trigonal Be3 Co2 Cu1 (P-3m1) by r²SCAN → bulk modulus 196 GPa
Ba2MnTiO6 (R-3m) by r²SCAN → mean atomic volume 13.0 Å^3/atom
cubic Ag3 Mn1 O4 (P-43n) by GGA-PBE → density ρ 6.32 g/cm3, energy above the lowest-energy combination of other phases 89 meV per atom, cohesive energy 3.65 eV atom⁻¹
tetragonal Bi2 Ca2 O1 Sr2 (I4/mmm) by r²SCAN → mean atomic volume 28.7 Å^3/atom
rhombohedral dibarium nitride (R-3m) by rev-vdW-DF2 → formation enthalpy -0.57 eV atom⁻¹
cubic Co1 Mn1 P1 (F-43m) by GGA-PBE → mean atomic volume 12.8 Å^3/atom [experimental value: Co1 Mn1 P1 (Pnma): volume = 11.68 Å³/atom (diffraction)]
TlLaSe2 (Fm-3m) by HSEsol → theoretical min. direct gap 1.62 eV, density ρ 8.16 g/cm3
Ba3LaAcSb2Se3 (R3m) by r2SCAN+rVV10 → mean atomic volume 36.6 Å^3/atom
monoclinic B4 Ir3 Na2 Os1 (C2), spin polarization neglected by r²SCAN → G 36 GPa, Young's modulus (Y) 100 GPa
tetragonal F6 Li1 Nb1 V1 (P4_2nm) by r²SCAN → density ρ 4.00 g/cm3, cohesive energy 5.03 eV atom⁻¹
tetragonal Lu1 N4 Y1 Zr2 (P4/mmm) by r²SCAN → G 162.1 GPa, Young's modulus (Y) 391 GPa
trigonal H6 K2 Os1 Sn1 (P3m1) by r²SCAN → magnetization M 0.00 Bohr magnetons per atom
orthorhombic Al1 Au1 Gd1 (Pnma) by r²SCAN → mean atomic volume 21.2 Å^3/atom
orthorhombic Ge5 La2 Pd3 (Ibam) by r²SCAN → mean atomic volume 19.6 Å^3/atom
tetragonal Cu2 Li1 Se4 Ta1 (P-42m) by r²SCAN → magnetization M 0.00 Bohr magnetons per atom
tetragonal B2 K1 Pt2 (I4/mmm) by r²SCAN → mean atomic volume 18.7 Å^3/atom
defect chalcopyrite magnesium gallium selenide by DD-r2SCANH with spin-orbit coupling → excess of the smallest direct bandgap over the fundamental bandgap at the DD-r2SCANH level 0.00 eV
CuF2 (I41/amd) by r2SCAN+D4 → maximum local magnetic moment 0.72 μ_B, saturation magnetization 0.00 T, energy change from FM to the most stable non-FM ordering -66 meV per magnetic atom [experimental value: CuF2 (monoclinic distorted rutile, P21/c): ordered moment = 0.75 μB (for Cu, neutron powder diffraction)]
rhombohedral Rb1 Sm1 Te2 (R-3m) by GGA-PBE → density ρ 5.19 g/cm3, energy above the lowest-energy combination of other phases -127 meV per atom
zabuyelite (dilithium carbonate) by DD-r2SCANH → theoretical energy band gap 10.31 eV [experimental value: optical gap = 7.5 eV (roughly, between 7.1 and 7.6 eV by the onset's assumed shape, at 295 K, by reflection electron energy loss spectroscopy)]
monoclinic Fe4 Na5 O9 (C2/m) by r2SCAN+U → density ρ 4.10 g/cm3, electronic density of states at the Fermi level N(E_F) 0.094 per eV per atom
GdPtZn2Ga2 (Cmcm) by r2SCAN+rVV10 → bulk modulus 99 GPa
PbPdO2 (Imma) by HSE06+D3 → formation enthalpy -0.81 eV atom⁻¹
CeRuOs (Imma) by r²SCAN → magnetization M 0.00 Bohr magnetons per atom
monoclinic chlorothiodithiazyl chloride (P2_1) by HSE → theoretical min. direct gap 2.44 eV
monoclinic As1 Li1 S1 Te1 (C2) by r2SCAN+D4 → magnetization M 0.00 Bohr magnetons per atom
tetragonal Ba1 Cd1 Mg2 Te4 (I-42m) by HSEsol → mean atomic volume 33.2 Å^3/atom
triclinic Fe4 Li3 Mn1 O8 (P1) by r²SCAN → formation enthalpy -1.83 eV atom⁻¹
tetragonal Ir1 Ti1 (P4/mmm) by r²SCAN → G 90 GPa, Young's modulus (Y) 242 GPa
K2NaNiF6 (I4/mmm) by r²SCAN → density ρ 3.35 g/cm3, energy above the lowest-energy combination of other phases -30 meV per atom, cohesive energy 3.97 eV atom⁻¹
orthorhombic Cu1 Eu1 Sc1 Te3 (Cmcm) by r2SCAN+rVV10 → G 21 GPa, Young's modulus (Y) 56 GPa
orthorhombic F5 K2 Ni1 (Immm) by r2SCAN+U → density ρ 3.10 g/cm3, energy above the lowest-energy combination of other phases 32 meV per atom